Simulation summary

Calculations on tetragonal CoNi5 [No. 123] (-1.6% strain applied along the [110] axis) with DFT (PBEsol) (remark: without LO-TO splitting) yield a highest phonon wavenumber at q = 0 (without LO–TO splitting) of 301 1/cm.
Calculations on alpha-bismuth(III) selenide (-3% strain applied along the [0001] axis) with rVV10 (remark: without LO-TO splitting) yield a highest phonon wavenumber at q = 0 (without LO–TO splitting) of 168 1/cm. Experimentally, unstrained Bi2Se3 (rhombohedral alpha, R-3m) has a highest zone-centre phonon of 172 cm⁻¹ (single crystal, Raman spectroscopy).
Calculations on rhombohedral ordered CaS0.5Se0.5 [No. 166] ((0001) plane strained biaxially by +0.75%) with r2SCAN meta-GGA (remark: without LO-TO splitting) yield a highest phonon wavenumber at q = 0 (without LO–TO splitting) of 264 1/cm.
Calculations on trigonal HfZrSe2Te2 [No. 156] with optB88-vdW (remark: without LO-TO splitting) yield a highest phonon wavenumber at q = 0 (without LO–TO splitting) of 235 1/cm.
With SevenNet-0 (machine-learned potential), we obtain for tetragonal Cs2PbCl2Br2 [No. 139] (remark: without LO-TO splitting) a highest phonon wavenumber at q = 0 (without LO–TO splitting) of 117 1/cm.
Calculations on orthorhombic WPt2 [No. 71] ((001) plane strained biaxially by +1%) with PET-OMAD-S (machine-learned potential) (remark: without LO-TO splitting) yield a highest phonon wavenumber at q = 0 (without LO–TO splitting) of 189 1/cm.
With DFT (PBEsol), we obtain for EuRhGa [P4/nmm] (remark: without LO-TO splitting) a highest phonon wavenumber at q = 0 (without LO–TO splitting) of 231 1/cm.
Calculations on monoclinic Rb2CsKAg4Se4 [No. 12] (in the unit cell of Rb2CsKAg4Te4) with PET-OMat-S (machine-learned potential) (remark: without LO-TO splitting) yield a highest phonon wavenumber at q = 0 (without LO–TO splitting) of 122 1/cm.
Calculations on tetragonal aluminum niobate [No. 109] with DFT (PBEsol) (remark: without LO-TO splitting) yield a highest phonon wavenumber at q = 0 (without LO–TO splitting) of 848 1/cm.
Calculations on rhombohedral silver indium telluride [No. 160] with r2SCAN meta-GGA (remark: without LO-TO splitting) yield a highest phonon wavenumber at q = 0 (without LO–TO splitting) of 185 1/cm. As measured, AgInTe2 (I-42d) has a highest zone-centre phonon of 168 cm⁻¹ (far-infrared reflectivity).
With r2SCAN meta-GGA, we obtain for tetragonal LaCo2Ga2B [No. 123] (remark: without LO-TO splitting) a highest phonon wavenumber at q = 0 (without LO–TO splitting) of 526 1/cm.
With rVV10, we obtain for trigonal PbClI [No. 156] (remark: without LO-TO splitting) a highest phonon wavenumber at q = 0 (without LO–TO splitting) of 149 1/cm.
With PET-MAD-S 1.6 (machine-learned potential), we obtain for orthorhombic ordered Zr1.5Ti0.5N [No. 38] (remark: without LO-TO splitting) a highest phonon wavenumber at q = 0 (without LO–TO splitting) of 543 1/cm.
Calculations on orthorhombic HfSi2GeO8 [No. 71] with PET-MAD-S 1.6+D3(BJ) (machine-learned potential) (remark: without LO-TO splitting) yield a highest phonon wavenumber at q = 0 (without LO–TO splitting) of 943 1/cm.
With HSE06 hybrid DFT, we obtain for rhombohedral Rb2ScGaBr6 [No. 148] (remark: without LO-TO splitting) a highest phonon wavenumber at q = 0 (without LO–TO splitting) of 225 1/cm.
Calculations on tetragonal LaMg6Al2 [No. 123] with PET-OMat-S (machine-learned potential) (remark: without LO-TO splitting) yield a highest phonon wavenumber at q = 0 (without LO–TO splitting) of 360 1/cm.